SrLa3Mn2Ta2O12 in P1 / r²SCAN / formation energy -3.16 eV per atom
Rb5Gd2Sc3O10 in P2/c / r²SCAN+rVV10 / formation energy -2.96 eV per atom
Cs7Zn12InSe16 in Cm / r²SCAN+rVV10 / formation energy -1.04 eV per atom
Li7SrCo10Al12 in Amm2 / r²SCAN / formation energy -0.34 eV per atom
ScHfCu2As3 in R3m / r²SCAN / formation energy -0.81 eV per atom
WS2 in R3m / HSE06+D3 / formation energy -0.91 eV per atom [experimental value: WS2 (C7, P63/mmc): formation enthalpy -259.4 kJ/mol, or -0.8962 eV/atom (298.15 K)]
Ti4Co7Si4 in P-4m2 / r²SCAN / formation energy -0.67 eV per atom
Ti12Mo4N15 in I4/mmm / r²SCAN / formation energy -1.58 eV per atom
Cr4GaB4 in Pmmm / r²SCAN / formation energy -0.32 eV per atom
Be2SiS2Br4 in Ibam / r²SCAN / formation energy -1.02 eV per atom
Zr36Au16C18PS in Pm / r²SCAN / formation energy -0.81 eV per atom
Fe6Al7 in R-3m / r²SCAN / formation energy -0.22 eV per atom
Ti2MoB4C in R3m, no spin / r²SCAN / formation energy -0.86 eV per atom
CrVSbO8 in C2221 / r²SCAN+rVV10 / formation energy -1.82 eV per atom
AgCuZnGeS4 in I-4 / HSE / formation energy -0.54 eV per atom
Ni11Pd6Au4 in C2/m / r²SCAN / formation energy 0.09 eV per atom
ordered BSe0.5S0.5 in Cm / HSE / formation energy -0.36 eV per atom
Na2Y2Zr2N5 in P-3m1 / r²SCAN+rVV10 / formation energy -1.61 eV per atom
GdAg11GaAs3Se16 in Cm / r²SCAN+rVV10 / formation energy -0.26 eV per atom
Pt3AgSn6 in P-3m1 / r²SCAN / formation energy -0.27 eV per atom
Mn4TiN5 in I4/mmm / r²SCAN / formation energy -0.85 eV per atom
Sr3Bi4O9 in P21/m / r²SCAN+rVV10 / formation energy -2.03 eV per atom
CsAgSn in P4/nmm / r²SCAN+rVV10 / formation energy -0.09 eV per atom
GaSb5 in P3m1 / r²SCAN+rVV10 / formation energy -0.02 eV per atom
Na3Sc7Zr3S15 in Cm / r²SCAN / formation energy -1.98 eV per atom
ordered MnGe0.75Si0.25 in R3 / r²SCAN / formation energy -0.10 eV per atom
NaLuP2S6 in C2 / r²SCAN+rVV10 / formation energy -1.03 eV per atom
W13InAs2 in P4/mmm / r²SCAN / formation energy 0.03 eV per atom
ScNi6Ge4 in P-6m2 / r²SCAN / formation energy -0.44 eV per atom
Lu6Y6Ni2CuGa3Ge6 in Pm / r²SCAN / formation energy -0.76 eV per atom
Ga2Ti5O3 in P3m1 / r²SCAN / formation energy -1.65 eV per atom
GeTe in P42/ncm / r²SCAN / formation energy 0.03 eV per atom [experimental value: GeTe (R3m): formation enthalpy -49.5 kJ/mol, or -0.2565 eV/atom (powder, 298 K)]